Computed values

We ran PBE0@PBE on Mo2S3Se [P21/m] (+0.5% uniaxial strain along [010]) and found that its calculated smallest direct gap is 2.478 eV.

We ran DFT (LDA) on a sheet of WSeTe (+2.4% biaxial strain in its plane) and found that its calculated smallest direct gap is 1.264 eV.

We ran HSE06@PBE on AlBN2 [P3m1, no. 156] and found that its calculated smallest direct gap is 6.370 eV.

In experiments on unstrained CsGeI3 (R3m), the band gap is 1.6 eV. We ran PBEsol0 on cesium germanium iodide [Pm-3m, no. 221] (on the lattice of CsSnI3) and found that its calculated smallest direct gap is 2.004 eV.

We ran DFT-HSE06 on GeSiO4 [Cmmm] (+2% uniaxial strain along [010]) and found that its calculated smallest direct gap is 4.492 eV.

We ran DFT-HSE06 on KLaO6Zr2 [Pmm2, no. 25] and found that its calculated smallest direct gap is 5.076 eV.

When BaPI [Cc] is calculated with DFT (LDA), the calculated smallest direct gap is 0.272 eV.

We ran RPBE on Li4GeCS6 [Cm] and found that its calculated smallest direct gap is 1.285 eV.

When a sheet of arsenic trisulfide (+2% uniaxial strain in its plane, at right angles to a shortest lattice vector, other dimensions held) is calculated with SCAN, the calculated smallest direct gap is 2.500 eV.

As measured, ScNbO4 (P2/c) has an optical gap of 4.8 eV (from a fit with excitons, not a Tauc plot, at room temperature, by diffuse reflectance, on a powder). When ScNbO4 [P-4m2] (at 4 GPa) is calculated with DFT-PBE, the calculated smallest direct gap is 2.176 eV.

When zinc silicon nitride [R3m, no. 160] is calculated with GW (G0W0@PBE), the calculated smallest direct gap is 1.778 eV.

When ordered SrZr0.5Ti0.5O3 [I4/m, no. 87] is calculated with HSEsol, the calculated smallest direct gap is 4.207 eV.

When HfZrSe4 [C2/m] is calculated with PBE+D3(BJ) (remark: doubtful: the gap is so narrow that the bands may be crossed or inverted), the calculated smallest direct gap is 0.124 eV.

We ran HSE06@PBE on ordered Ga0.5Al0.5N [P3m1, no. 156] (-2.25% uniaxial strain along [11-20]) and found that its calculated smallest direct gap is 4.329 eV.

As measured, AlN (P63mc) has a band gap of 6.2 eV (wurtzite, 300 K, direct). We ran B3LYP on aluminum nitride and found that its calculated smallest direct gap is 6.011 eV.

We ran GW (G0W0@PBE) on ordered Sc0.5Al0.5N [P3m1, no. 156] and found that its calculated smallest direct gap is 4.680 eV.